Computed values

At the GGA-PBEsol level, TiCo (space group Pm-3m) ((110) biaxial strain, ε∥ = +2%, ε⊥ = 0) shows an average DOS within approximately ±0.2 eV of the Fermi level of 1.117 states/eV per atom, a Fermi-surface average of vF of 3.140 10⁵ m/s, a DOS spin polarization near EF of 16.85 %, a maximum spin magnetic moment on a single atom of 0.833 Bohr magnetons, a strain energy of 12.67 meV/atom and an average in-plane stress (tensile positive) of 7.531 GPa. According to HSE, Ir3Co (space group I4/mmm) (+1% uniaxial strain along [001]) has an average DOS within approximately ±0.2 eV of the Fermi level of 0.542 states/eV per atom, a DOS spin polarization near EF of -15.31 % and a maximum spin magnetic moment on a single atom of 2.270 Bohr magnetons. At the rev-vdW-DF2 level, As2SSe2 (space group C2/m) shows a frequency of the lowest Γ-point optical mode (negative values denote imaginary frequencies) of 52.57 1/cm, a R at 589 nm of 53.90 %, a n(589 nm) of 5.137, an optical extinction coefficient at a wavelength of 589 nm of 2.629, a n(193 nm) of 0.937 and an optical extinction coefficient at a wavelength of 193 nm of 1.776. In experiments on As2SSe2 (amorphous), the refractive index is 2.7 (at 1550 nm). At the r²SCAN level, WGe (space group P4/nmm) shows an average DOS within approximately ±0.2 eV of the Fermi level of 0.187 states/eV per atom, a Fermi-surface average of vF of 4.545 10⁵ m/s, an isotropic shear modulus μ (Hill approximation) of 147.3 GPa, an E_VRH of 359.7 GPa, a C11 of 351.1 GPa and a C12 of 167.3 GPa. According to TASK, SiC2N4 (space group Pn-3m) (+2.4% isotropic strain within the (111) plane) has an onset of the high-absorption region (α ≥ 10/μm) of 5.646 eV, a R at 589 nm of 5.360 %, a n(589 nm) of 1.603, an optical extinction coefficient at a wavelength of 589 nm of 0.000, a n(193 nm) of 1.991 and an optical extinction coefficient at a wavelength of 193 nm of 1.359. At the HSE level, ordered In0.2Sc0.8N (space group I4/m) shows a calculated energy band gap of 1.98 eV. According to r²SCAN, MgCdHg2Se4 (space group P-1) (+2.4% isotropic strain within the (010) plane) has a longest Hg–neighbour distance in the first coordination sphere of 2.499 angstrom and a strain perpendicular to the (010) plane of -1.772 %. At the GW (G₀W₀@r2SCAN) level, Ca3Sn2O7 (space group I4/mmm) shows a calculated energy band gap of 4.55 eV. At the RS-DDH level, RbFeF6 (space group R-3) shows a total magnetic moment per atom of 0.38 Bohr magnetons per atom. According to HSE, FeCoNi (space group Pnma) has a calculated energy band gap of 0.00 eV. According to HSE, La3Ru2Si3 (space group C2/m) has an average DOS within approximately ±0.2 eV of the Fermi level of 0.287 states/eV per atom. At the GGA-PBEsol level, Li5NI2 (space group Immm) shows a K0 of 25 GPa. At the SCAN level, layered perovskite Sr2MoO4 (+2% [001] uniaxial strain) shows an average DOS within approximately ±0.2 eV of the Fermi level of 0.300 states/eV per atom. According to PBE0-1/3, NaCuSe (space group P63/mmc) has a calculated energy band gap of 2.45 eV. At the PET-OMAD-S (machine-learned potential) level, YTi2S4I (space group P4/mmm) ((001) biaxial strain, ε∥ = -3%, ε⊥ = 0) shows a strain energy of 33.05 meV/atom and an average in-plane stress (tensile positive) of -7.735 GPa. At the PET-MAD-S 1.6+D3(BJ) (machine-learned potential) level, AgCd2AlTe4 (space group I-42m) shows a formation energy per atom of -0.48 eV/atom. According to GGA-PBEsol, ordered Sn0.5Si0.125Ge0.375 (space group R3m) (-1.5% [0001] uniaxial strain) has an average DOS within approximately ±0.2 eV of the Fermi level of 0.126 states/eV per atom, a strain energy of 1.798 meV/atom and a stress along the uniaxial loading direction (positive for tension) of -1.278 GPa. At the GW (G₀W₀@HSE06) level, LiGaSnSe4 (space group I-4) shows a calculated energy band gap of 3.07 eV. According to EAM (force field), TiMoCo3Pt3 (space group P-4m2) has a K0 of 214 GPa. According to HSE06+D3(BJ), C40H60N2O6 (space group P-1) (at 1 GPa) has a calculated lowest direct bandgap of 1.715 eV. Measurements on C40H60N2O6 (P-1) find an optical gap of 1.91 eV (film, optical absorption). At the GGA-PBEsol level, LiBi (space group P63/mmc) shows a Fermi-surface average of vF of 6.396 10⁵ m/s and a total energy with respect to the P4/mmm structure of 195.2 meV/atom. According to r²SCAN, HfTiRh6In4 (space group Amm2) ((001) biaxial strain, ε∥ = +2%, ε⊥ = 0) has an average DOS within approximately ±0.4 eV of the Fermi level of 0.463 states/eV per atom, a strain energy of 14.06 meV/atom and an average in-plane stress (tensile positive) of 6.840 GPa. According to GGA-PBEsol, Rb2GeBr2I2 (space group I4/mmm) (+1% isotropic strain within the (001) plane) has an average volume per atom of 38.7 Å^3/atom. At the r²SCAN level, Rb2NaFeBr6 (space group Fm-3m) (using the Cs2NaFeBr6 cell parameters) shows a maximum spin magnetic moment on a single atom of 4.009 Bohr magnetons.